Task: estimate the MACE-MPA-0 (machine-learned potential) result for R8 Si (R-3) (remark: doubtful).
Answer: V/N 18.4 A^3/atom
Experiment gives Si (Fd-3m) a volume of 20.02 Å³/atom (300 K, diffraction).

Q: What does DFT (r2SCAN) give for Cd at the In position in In2Ga4P3Sb3 (Pmm2, #25) (1 in 4)?
A: The ΔE_sub is 0.32 eV.

Task: estimate the DFT-PBE result for the (010) surface of LaLuO3 (P21/m) (3.8 Å film).
Answer: surface energy σ 0.82 J m-2

Task: estimate the DFT (LDA) result for the (0001) Na3As-type Rb3As surface (16.3 Å film).
Answer: work function φ 2.20 eV